Calculated properties

BC2O (Pmm2, no. 25) by PBE => density of states within about 0.2 eV of the Fermi level 0.161 states/eV per atom, mean Fermi velocity 6.345 10⁵ m/s
CaZnSn2O6 (R3, no. 146) by PBE => density 5.636 g/cm³, mean distance to the nearest neighbour 2.087 Å, lattice constant a 5.480 Å, lattice constant c 14.92 Å, mean distance from the Ca site to its 6 nearest neighbours 2.370 Å
FeIr2Ni (P4/mmm) by PET-OMat-S (machine-learned potential) (remark: not the ground state) => shear modulus (Hill average) 124.3 GPa, Young's modulus (Hill average) 317.1 GPa, elastic constant C11 379.0 GPa, elastic constant C12 159.5 GPa, elastic constant C13 186.4 GPa, elastic constant C33 299.9 GPa
Zn2SnGeO6 (R3), +2% biaxial strain in the (0001) plane by PET-OMAD-S (machine-learned potential) => energy relative to the unstrained cell 9.896 meV/atom, mean in-plane stress, positive in tension 7.329 GPa
LuCr2Fe10 (Immm, no. 71) by PBE => energy of formation 0.0 eV per atom
TiWN (P3m1, no. 156) by rVV10 => computed band gap 0.0 eV
NbFeGa (Pnma, no. 62) by PBE => largest spin moment on one atom 2.050 μB
CoPd2Pt (P2/m) by PBEsol => volume 14 Å³ per atom
TaW3Ag (Cm, no. 8), under uniaxial strain of -2% in the [001] direction by r2SCAN => lattice constant a 13.45 Å, lattice constant b 4.604 Å, lattice constant c 2.663 Å, density 17.06 g/cm³, mean distance to the nearest neighbour 2.663 Å, shortest distance from Ag to its first shell of neighbours 2.663 Å
BaNiF4 (barium nickel tetrafluoride) (Cmc21, no. 36), under uniaxial strain of +0.75% in the [100] direction by PBEsol => largest spin moment on one atom 1.682 μB, energy relative to the unstrained cell 0.211 meV/atom, uniaxial stress, positive in tension 0.736 GPa [experiment: BaNiF4 (Cmc21): ordered moment 2 μB (for Ni, roughly, at 4.2 K, by neutron diffraction, on a powder)]
Hg5S3Se2 (R3m, no. 160) by PET-MAD-S 1.6 (machine-learned potential) (remark: without LO-TO splitting) => top optical phonon 268 cm⁻¹
SnPbSi (P3m1, no. 156) by MS2 => density of states within about 0.2 eV of the Fermi level 0.225 states/eV per atom
SnHfS4 (P-3m1, no. 164) by rev-vdW-DF2 => energy of formation -1.1 eV per atom
RbAu4In2 (I4/mcm), +1.6% uniaxial strain along [001] by r2SCAN => lattice constant a 8.911 Å, lattice constant c 8.397 Å, density 10.99 g/cm³, mean distance to the nearest neighbour 2.880 Å, shortest distance from In to its first shell of neighbours 2.819 Å, longest distance from In to its first shell of neighbours 2.960 Å [experiment: unstrained RbAu4In2 (I4/mcm): a = 8.835, c = 8.274 Å (293 K, diffraction)]
HfO2 (hafnium dioxide) (Pca21, no. 29), under uniaxial strain of +2.4% in the [100] direction by PBEsol => energy relative to the unstrained cell 6.019 meV/atom, uniaxial stress, positive in tension 7.123 GPa
VSnS3Se (P3m1), -3.6% uniaxial strain along [1-100] by PBE+D3(BJ) => mean transverse strain 1.098 %